Simulation summary

We ran DFT (PBEsol) on SnSi$_{3}$C$_{4}$ (P$\bar{4}$3m) ([111] axis strained uniaxially by -0.8%) and found that its computed lowest direct bandgap is 1.765 eV.

When BaSrFeBiO$_{6}$ (F$\bar{4}$3m) (under 4 GPa pressure) is calculated with optB86b-vdW (remark: not the ground state; doubtful), the N(E) within ~0.2 eV of E$_{F}$ is 0.214 states/eV per atom and the DOS spin polarization near E$_{F}$ is -81.26 %.

When WMoO$_{6}$ (Cmmm) is calculated with HSE06@PBE, the computed electronic band gap is 1.85 eV.

We ran RPBE on FeCoPtNi (Pmmm) ([010] axis strained uniaxially by +0.75%) and found that its magnetization M is 1.40 Bohr magnetons per atom. In the lab, unstrained Fe0.25Co0.25Ni0.25Pt0.25 (alloy, Fm-3m) shows a saturation moment per atom of 1.464 μB (magnetization isotherm at 50 K).